Computed values

Task: estimate the DFT-LDA result for ZrAg [R-3m] (remark: doubtful: it includes the strain energy of another functional's geometry).
Answer: E − E(P4/nmm) 218.1 meV per atom

Task: estimate the r2SCAN meta-GGA result for Mn2CoPd [P4/mmm].
Answer: density 8.518 g cm⁻³, average nearest-neighbor distance ⟨d_NN⟩ 2.552 angstrom, lattice parameter along the a axis 2.956 angstrom, unit-cell parameter c 6.139 angstrom and average Pd-site bond length (8 nearest neighbors) 2.685 angstrom

Task: estimate the PET-MAD-S 1.6+D3(BJ) (machine-learned potential) result for Li2Al2Se3Te [C2].
Answer: lowest zone-centre optic mode frequency (negative when imaginary) 69.55 cm⁻¹

Task: estimate the PET-OMat-S (machine-learned potential) result for fcc calcium metal.
Answer: polycrystalline P-wave velocity 4.217 km/s, transverse elastic wave velocity in the polycrystal 2.303 km/s and elastic Debye temperature θ_D 219.9 K
In experiments on Ca (Fm-3m), the longitudinal speed of sound is 4180 m/s (α (Cu type, fcc)), the transverse speed of sound is 2.49 km/s and the Debye temperature is 230 K (fcc, low-temperature value).

Q: What does DFT-LDA give for Cs3RbCl4 [Cmmm] (+2% biaxial strain in the (001) plane)?
A: The calculated band-gap energy is 4.32 eV.

Q: What does HSE06@PBE give for wurtzite MgO [P63mc] (+0.8% uniaxial strain along [11-20])?
A: The calculated smallest direct gap is 5.022 eV.
In the lab, unstrained MgO (Fm-3m) shows a band gap of 7.8 eV (direct).

Task: estimate the PET-OMat-S (machine-learned potential) result for cubic double perovskite Sr2CaWO6.
Answer: cell volume per atom 14.7 Å³ per atom
Experiment gives Sr2CaWO6 (P21/c) a volume of 13.84 Å³/atom (293 K, diffraction).

Q: What does HSE03 give for HfZrSi2O8 [I-4m2]?
A: The calculated band-gap energy is 6.37 eV.

Task: estimate the r2SCAN meta-GGA result for Sr2RuSnO6 [I4/m] (+1.6% uniaxial strain along [001]).
Answer: electronic DOS in a window of about ±0.2 eV centered on the Fermi energy 0.527 states/eV per atom, spin polarization near E_F -99.98 % and maximum local spin moment 1.439 μB

Q: What does PET-OMat-S (machine-learned potential) give for Pt4Ni2CuAgAl8 [Imm2]?
A: The cell volume per atom is 14.1 Å³ per atom.

Q: What does SevenNet-0 (machine-learned potential) give for Sr2HfTiO6 [Amm2] (-1.6% biaxial strain in the (010) plane)?
A: The cell volume per atom is 13.2 Å³ per atom.

Task: estimate the MACE-MPA-0 (machine-learned potential) result for GeSi6C [Pm].
Answer: cell volume per atom 17.9 Å³ per atom

Q: What does DFT (PBE) give for a two-dimensional (2D) nanosheet of Bi3Sb3Se2STe6?
A: The effective mass of electrons is 0.10 m_0.

Task: estimate the PET-OMat-S (machine-learned potential) result for TiTaCo3Al3 [P-4m2].
Answer: c44 78.91 GPa, Poisson's ratio (Voigt–Reuss–Hill average) 0.326, polycrystalline P-wave velocity 5.538 km/s, transverse elastic wave velocity in the polycrystal 2.811 km/s and elastic Debye temperature θ_D 392.1 K

Q: What does DFT (PBEsol) give for IrNi2Si6 [P-3m1]?
A: The formation energy is -0.49 eV atom⁻¹.

Task: estimate the rSCAN result for Zr3NbO8 [Pmmm] (remark: doubtful).
Answer: electronic DOS in a window of about ±0.4 eV centered on the Fermi energy 0.330 states/eV per atom

Task: estimate the DFT-LDA result for K4TiCO6 [C2].
Answer: calculated band-gap energy 3.50 eV

Task: estimate the DFT (PBE) result for platinum monogermanide [Pm-3m].
Answer: c44 5.01 GPa, Poisson's ratio (Voigt–Reuss–Hill average) 0.473, polycrystalline P-wave velocity 3.330 km/s and elastic Debye temperature θ_D 100.9 K
When PtGe (orthorhombic MnP-type, Pnma) is measured, the Debye temperature is 274 K (ceramic, calorimetric, low-temperature specific heat fit below 6 K).

Q: What does PBE+U give for Rb3CrV2O8 [P-3m1]?
A: The lattice parameter along the a axis is 5.802 angstrom and the unit-cell parameter c is 7.947 angstrom.

Task: estimate the r2SCAN meta-GGA result for K2Cr2Sb2O7 [C2/m].
Answer: maximum local spin moment 2.680 μB

Task: estimate the rev-vdW-DF2 result for Sc2Ge2Te5 [P-3m1].
Answer: lattice parameter along the a axis 4.169 angstrom, unit-cell parameter c 17.07 angstrom, density 5.643 g cm⁻³ and average nearest-neighbor distance ⟨d_NN⟩ 2.916 angstrom

Q: What does GW (G0W0@PBE) give for B1 lithium chloride?
A: The calculated band-gap energy is 9.10 eV.
In experiments on it, the band gap is 9.4 eV.

Q: What does DFT-LDA give for Al6PAs3Sb2 [Pmm2]?
A: The transverse elastic wave velocity in the polycrystal is 3.105 km/s and the elastic Debye temperature θ_D is 356.8 K.

Task: estimate the DFT-LDA result for SrCaVO4 [I4mm] (+6.75% shear strain between [001] and [110]).
Answer: electronic DOS in a window of about ±0.2 eV centered on the Fermi energy 0.326 states/eV per atom, spin polarization near E_F 78.76 % and maximum local spin moment 0.670 μB

Q: What does DFT (PBE) give for tetragonal PbTiO3 [P4mm] (+2.4% biaxial strain in the (100) plane)?
A: The unit-cell parameter c is 4.874 angstrom, the density is 6.947 g cm⁻³, the average nearest-neighbor distance ⟨d_NN⟩ is 1.993 angstrom, the shortest bond length from Ti to its first coordination sphere is 1.740 angstrom, the d_max from Ti to its first coordination shell is 1.740 angstrom and the out-of-plane strain normal to (100) is -1.663 %.
As measured, unstrained PbTiO3 (P4mm) has a density of 7.9 g/cm³ (single crystal). As measured, unstrained PbTiO3 (tetragonal perovskite (E2_1), P4mm) has a = 3.9, c = 4.14 Å.

Task: estimate the DFT (PBE) result for LaYGa2O6 [P4/mmm] (remark: doubtful).
Answer: directionally averaged hole effective mass (harmonic mean) 0.945 m_0

Task: estimate the DFT (PBEsol) result for Fe2CoNi [P4/mmm] (-0.5% biaxial strain in the (001) plane).
Answer: electronic DOS in a window of about ±0.2 eV centered on the Fermi energy 1.193 states/eV per atom, Fermi velocity averaged over the Fermi surface 2.769 10⁵ m/s, spin polarization near E_F 8.17 % and maximum local spin moment 2.240 μB

Q: What does PET-OMat-S (machine-learned potential) give for Ru4AlGaO8 [F-43m]?
A: The bulk modulus is 191 GPa.

Task: estimate the r2SCAN meta-GGA result for TiNbMo4 [P2/m] (at 6 GPa).
Answer: electronic DOS in a window of about ±0.2 eV centered on the Fermi energy 0.716 states/eV per atom

Q: What does r2SCAN meta-GGA give for AuNaTe4 [P2/c]?
A: The directionally averaged hole effective mass (harmonic mean) is 0.567 m_0.

Task: estimate the optB88-vdW result for WMo2S6 [Cm] (-1.5% uniaxial strain along [010]).
Answer: calculated band-gap energy 0.98 eV

Task: estimate the PET-OMat-S (machine-learned potential) result for PtPd4 [R-3m].
Answer: cell volume per atom 15.3 Å³ per atom